Simulation summary

α-MgH2 (P42/mnm) by HSE06@PBE => calculated minimum direct band gap 5.750 eV
Bi2Se3 (Pnma), (100) surface, 17.5 Å film by LDA => calculated minimum direct band gap 0.969 eV [measured: bulk Bi2Se3 (rhombohedral alpha, R-3m): band gap 0.35 eV]